First-principles data

Q: What does PET-OMAD-S (machine-learned potential) give for Si6CSn4Ge in P1?
A: The energy of formation is 0.22 eV/atom.

Q: What does TASK give for InAl3As2SbP in Pm (in the unit cell of InGa3As2SbP)?
A: The computed smallest direct gap is 1.714 eV.

Q: What does PET-OMat-S (machine-learned potential) give for Ca2VO4 in Fd-3m?
A: The volume is 13.7 Å³/atom.

Task: estimate the PET-OMAD-S (machine-learned potential) result for MgBeHg2S4 in I-42m (remark: without LO-TO splitting).
Answer: top optical phonon 498 cm-1

Task: estimate the HISS result for Ta2Al3 in C2/m.
Answer: volume 16.3 Å³/atom

Q: What does BLYP+D3(BJ) give for Na2CsNbO4 in I-42m (-3% (001) biaxial strain, out-of-plane dimension fixed)?
A: The computed smallest direct gap is 4.224 eV.

Q: What does PET-MAD-S 1.6 (machine-learned potential) give for Mg2SnHg3Se3Te3 in Cm?
A: The lowest optical phonon at the zone centre (negative if imaginary) is 24.97 cm⁻¹.

Q: What does r2SCAN+D3(BJ) give for Li3PSe4 in I-42m?
A: The lowest optical phonon at the zone centre (negative if imaginary) is 54.51 cm⁻¹, the mean electronic relative permittivity is 4.747, the long-wavelength refractive index (mean over directions) is 2.179 and the birefringence (extraordinary less ordinary index) is 0.081.

Q: What does GGA-PBEsol give for SnSi7 in I-42m (P = 2 GPa)?
A: The volume is 21.1 Å³/atom.

Q: What does MS1 give for K2NaAgF6 in Fm-3m (in the unit cell of K2NaCuF6) (remark: doubtful: a missing or small moment may come from starting with too little spin, or none)?
A: The density of states within about 0.2 eV of the Fermi level is 0.887 states/eV per atom.

In experiments on Mg2PtSi (P63/mmc), the volume is 16.73 Å³/atom (diffraction).
Q: What does HSE give for Mg2PtSi in P63/mmc?
A: The volume is 16.8 Å³/atom.

Q: What does GFN1-xTB (tight binding) give for InB4NAs4 in R3m (remark: without LO-TO splitting)?
A: The top optical phonon is 883 cm-1.